Computed values

- Pb2FeNbO6 (space group P4/mmm), -0.8% biaxial strain in the (001) plane: DFT (PBEsol) (remark: doubtful) average volume per atom 12 Å3/atom
- NbTiSi2 (space group R-3m, rhombohedral): SevenNet-l3i5 (machine-learned potential) (remark: doubtful: it relaxed to a cell whose proportions differ from the given one's by over 8%) average volume per atom 17 Å3/atom
- Al (space group Fm-3m, cubic): DFT (r2SCAN) average volume per atom 16 Å3/atom [observed: volume = 16.60 Å³/atom (diffraction)]
- BeTi (space group Pm-3m): DFT (PBEsol) average volume per atom 12 Å3/atom
- GeSi2N4 (space group Pm), -1.2% biaxial strain in the (100) plane: DFT (PBE) average volume per atom 11 Å3/atom
- Cu2HgCdS4 (space group P3m1, trigonal): DFT (r2SCAN) average volume per atom 21 Å3/atom
- PbSnPBi (space group R3m, rhombohedral): RPBE+D3 average volume per atom 39 Å3/atom
- MoTi (space group Cmmm, orthorhombic): PET-OMat-S (machine-learned potential) average volume per atom 16 Å3/atom
- Si2CGe (space group Pmn21), +0.75% biaxial strain in the (001) plane: GFN1-xTB (tight binding) average volume per atom 16 Å3/atom
- HfTi3Si4 (space group Pmn21), -0.5% biaxial strain in the (001) plane: PW91 average volume per atom 15 Å3/atom
- MoTa5C6 (space group C2/m, monoclinic): DFT (r2SCAN) average volume per atom 11 Å3/atom
- ZrMn4Al8 (space group I4/mmm): DFT (r2SCAN) average volume per atom 14 Å3/atom